Simulation summary

BaAl4 [I4/mmm] / r²SCAN / volume 23.6 Å³/atom
LuAlO3 [R3c] / r²SCAN+rVV10 / volume 9.9 Å³/atom
CaBiO2Br [I4mm] / r²SCAN / volume 19.8 Å³/atom
ZrOsGe [P-62m] / r²SCAN / volume 16.6 Å³/atom
elpasolite Cs2KInF6 / r²SCAN / volume 19.9 Å³/atom
CrVO5 [Cm] / r²SCAN+U / volume 13.0 Å³/atom
TaOsTe4 [Pmn21] / r²SCAN+rVV10 / volume 26.1 Å³/atom
K2SiAs2 [Ibam] / r²SCAN+rVV10 / volume 29.0 Å³/atom
TaWSi4 [C2/m] / r²SCAN / volume 13.9 Å³/atom
KPdAs [P4/nmm] / r²SCAN+rVV10 / volume 23.9 Å³/atom
Sc3AgN [Pm-3m] / r²SCAN / volume 17.3 Å³/atom
CsTc2P2 [I4/mmm], ISPIN = 1 / PBE / volume 23.0 Å³/atom
RbKWO4 [C2/m] / r²SCAN / volume 19.3 Å³/atom
BeAl3As3I2 [C2221] / HSE06+D3 / volume 24.8 Å³/atom
BaSc4Au3In [P4/nmm] / r²SCAN / volume 24.4 Å³/atom
double perovskite Ba2InNbO6 / r²SCAN+rVV10 / volume 14.2 Å³/atom
CaPb2O5 [C2/c] / r²SCAN+rVV10 / volume 15.1 Å³/atom
HgBeO2 [P42/mmc] / r²SCAN+rVV10 / volume 21.8 Å³/atom
LaCoGe [P4/nmm], ISPIN = 1 / r²SCAN / volume 20.6 Å³/atom; vs measured: LaCoGe (P4/nmm): volume 20.60 Å³/atom (diffraction)
Cu2As [P4/nmm] / PBE / volume 14.4 Å³/atom; vs measured: volume 14.21 Å³/atom (diffraction)
SrPtBe [P213] / r²SCAN+rVV10 / volume 20.7 Å³/atom
Bi2Hg5Si4F36 [P-3] / HSE06+D3 / volume 13.4 Å³/atom
PtHg [R-3m] / r²SCAN+rVV10 / volume 17.8 Å³/atom; vs measured: PtHg (P4/mmm): volume 16.88 Å³/atom (diffraction)
CaLuPt2 [Pm-3m] / r²SCAN / volume 20.3 Å³/atom
Sr2Au3TaO6 [P6322] / r²SCAN / volume 17.0 Å³/atom
V2O3(SeO4)2 [C2/c] / r²SCAN / volume 13.0 Å³/atom
RbC2 [P63/mmc] / r²SCAN+rVV10 / volume 25.8 Å³/atom
NiPt2B2 [R-3m] / PBE / volume 11.6 Å³/atom
Sc3CO2 [I4/mmm] / r²SCAN / volume 11.6 Å³/atom
ZrSnS3 [Pnma] / r²SCAN+rVV10 / volume 24.0 Å³/atom; vs measured: volume 23.63 Å³/atom (295 K, diffraction)
BaCo2Al9 [P6/mmm] / r²SCAN / volume 17.7 Å³/atom
ThCr4Al8 [I4/mmm] / LDA / volume 14.9 Å³/atom